First-principles data

At the PBE level, GeZr₄O₁₀ (space group I4/mmm, no. 139) (on the lattice of HfZr4O10) (remark: doubtful: the gap is so narrow that the bands may be crossed or inverted) shows a computed lowest direct bandgap of 0.452 eV. According to r²SCAN+D3(BJ), Ta2WMoS8 (space group Pmm2) (-3% biaxial strain in the (010) plane) has an average volume per atom of 17.7 Å³ per atom. At the rev-vdW-DF2 level, Hg₂ClI (space group I4mm, no. 107) (+3% uniaxial strain along [110], other dimensions held) (remark: without LO-TO splitting) shows a top zone-centre optical mode of 232 cm^-1. According to PBE, a sheet of MgSnS₂ (+1% uniaxial strain along a shortest lattice vector) has a computed lowest direct bandgap of 1.766 eV. According to PBEsol, ZnCdIn₄Se₈ (space group C2, no. 5) (+0.5% uniaxial strain along [001]) has a directionally averaged hole effective mass (harmonic mean) of 0.224 m_e, a strain energy of 0.079 meV atom⁻¹ and a uniaxial stress σ (positive in tension) of 0.229 GPa. According to r2SCAN, B2 AuZn has an average volume per atom of 15.6 Å³ per atom. When AuZn (Pm-3m) is measured, the volume is 15.58 Å³/atom (diffraction). According to LDA, TaSi (space group Cmmm, no. 65) has a formation enthalpy of -0.29 eV per atom. According to PW91, CdHgSSe (space group P3m1, no. 156) has an average volume per atom of 28.8 Å³ per atom. At the PBE level, beta-PtO2 (space group Pnnm) shows a lattice constant a of 4.546 angstrom, a b lattice parameter of 4.595 angstrom, a lattice parameter c of 3.181 angstrom, a mass density of 11.35 g/cm3, an avg. NN distance rNN of 2.030 angstrom and a minimum distance from Pt to its nearest neighbors of 2.030 angstrom. Experimentally, PtO2 (Pnnm) has a = 4.484, b = 4.539, c = 3.136 Å (experimental value quoted from Range et al. 1987, on the paper's own axes). Experimentally, PtO2 (P-3m1) has a density of 10.2 g/cm³. According to PBEsol, InGa₂As₃ (space group I4̄m2, no. 119) (remark: doubtful) has a second-order elastic constant C44 of 43.45 GPa, a ν_VRH of 0.267, an empirical-model Hv of 5.043 GPa, a longitudinal sound velocity vl (polycrystalline) of 4.406 km s⁻¹, a polycrystalline transverse sound velocity of 2.483 km s⁻¹ and an elastic Debye temperature θD of 283.2 K. According to Stillinger-Weber (force field), wurtzite mercury telluride (space group P6₃mc, no. 186) (on the lattice of CdTe) has a bulk modulus K of 41 GPa. In experiments on unstrained HgTe (F-43m), the bulk modulus is 42.2 GPa (quoted from Landolt-Börnstein). At the PBEsol level, CaCd3Zn2S6 (space group P3m1) shows an average volume per atom of 23.6 Å³ per atom. At the PET-MAD-S 1.6+D3(BJ) (machine-learned potential) level, KAu3S2 (space group C2/m) (-2.25% biaxial strain in the (001) plane, other dimensions held) (remark: doubtful: it relaxed to a cell whose proportions differ from the given one's by over 8%) shows a strain energy of 7.159 meV atom⁻¹ and a mean in-plane normal stress in the tension-positive convention of -2.226 GPa. At the PBE+D3(BJ) level, TlGaSeTe (space group P6̄m2, no. 187) shows an average volume per atom of 30.4 Å³ per atom. According to LDA, ScZrCo₂In (space group Cmmm, no. 65) has a density of states within about 0.2 eV of the Fermi energy of 0.980 states/eV per atom. At the PET-OMAD-S (machine-learned potential) level, CsBrF (space group I4/mmm, no. 139) shows an average volume per atom of 29.8 Å³ per atom. At the MACE-MPA-0 (machine-learned potential) level, Co₃Ni₃P₂As₄ (space group Cm, no. 8) (+1.6% biaxial strain in the (010) plane, other dimensions held) shows a strain energy of 6.376 meV atom⁻¹ and a mean in-plane normal stress in the tension-positive convention of 4.536 GPa. At the PBE level, WCrO₆ (space group P4/mmm, no. 123) (on the lattice of WMoO6) (remark: doubtful) shows a density of states within about 0.2 eV of the Fermi energy of 0.503 states/eV per atom and a largest single-site spin moment (m_max) of 0.000 μ_B. According to r2SCAN, Pb₂CuTeO₆ (space group I4/m, no. 87) (+1% biaxial strain in the (001) plane) has a CBM effective mass of 1.38 m_e. According to PET-MAD-S 1.6 (machine-learned potential), Ba₂SnS₄ (space group Ama2, no. 40) has a bulk modulus K of 31 GPa. According to PET-OMat-S (machine-learned potential), CrMoC₂ (space group R3̄m, no. 166) has a softest optical mode frequency at q = 0 (negative if unstable) of -54.95 cm^-1. According to MACE-MPA-0 (machine-learned potential), NiPd (space group Pm-3m) has an average volume per atom of 13.4 Å³ per atom. According to r2SCAN, ScYO₃ (space group P6₃/mmc, no. 194) (at 9 GPa) has a computed Eg of 3.83 eV. When ScYO3 (amorphous) is measured, the band gap is 6.0 eV (film). According to LDA (VWN), VPtSe₄ (space group P2/m, no. 10) has a magnetization M of 0.20 μ_B/atom. According to SevenNet-0 (machine-learned potential), Pb6OTe5 (space group C2/m) (remark: without LO-TO splitting) has a top zone-centre optical mode of 325 cm^-1. According to PBE+D3(BJ), WMoSe₃Te (space group P3m1, no. 156) has a formation enthalpy of -0.48 eV per atom. At the PBEsol level, D022 Mn₃Ga (space group I4/mmm, no. 139) (+3% uniaxial strain along [100]) shows a magnetization M of 0.39 μ_B/atom. Experiment gives unstrained Mn3Ga (tetragonal D0_22, I4/mmm) a saturation moment per atom of 0.25 μB (approximate value). At the LDA level, 2H-molybdenum ditelluride (-1.5% biaxial strain in the (0001) plane) shows a directionally averaged hole effective mass (harmonic mean) of 0.752 m_e. At the LAK level, TiO₂ (titanium dioxide) (space group Fd3̄m, no. 227) (-1.2% biaxial strain in the (001) plane) shows a CBM effective mass of 1.02 m_e. In the lab, unstrained TiO2 (anatase, I41/amd) shows an electron mass of 1 m_e (approximate). At the LDA level, LiAgFeTe2 (space group C2/m) (at 3 GPa) (remark: not the ground state) shows a magnetization M of 0.61 μ_B/atom. At the PBEsol level, PbSi₃C₂Ge₂ (space group P3m1, no. 156) (on the lattice of SnSi3C2Ge2) shows a density of states within about 0.2 eV of the Fermi energy of 0.208 states/eV per atom. At the PBEsol level, SnSiO₄ (space group Cmmm, no. 65) (+1.5% biaxial strain in the (001) plane) shows a strain energy of 5.181 meV atom⁻¹ and a mean in-plane normal stress in the tension-positive convention of 5.795 GPa.